| formula | space group | case | functional | result | expt. |
|---|---|---|---|---|---|
| BaPd(IO₃)₄ | No. 1 | - | HSE06 hybrid DFT | formation energy -0.6 eV per atom | - |
| elpasolite caesium silver bismuth chloride | - | - | PBE+D3 | isotropic shear modulus 9.58 GPa; isotropic Young's modulus 25.7 GPa; isotropic Poisson's ratio 0.342; elastic constant C11 43.6 GPa; elastic constant C12 18.9 GPa; elastic constant C13 18.9 GPa | C11 42.8 GPa (single crystal, 293 K, Brillouin light scattering), C12 21.2 GPa (single crystal, 293 K, Brillouin light scattering) |
| α-gallium monotelluride | - | geometry: r2SCAN-rVV10 | diffusion Monte Carlo | cohesive energy 3.16 eV per atom | - |
| monoclinic ZrO2 | P21/c | - | MS2 | bulk modulus 179 GPa | bulk modulus 159 GPa (powder, 298 K, synchrotron X-ray diffraction under hydrostatic pressure) |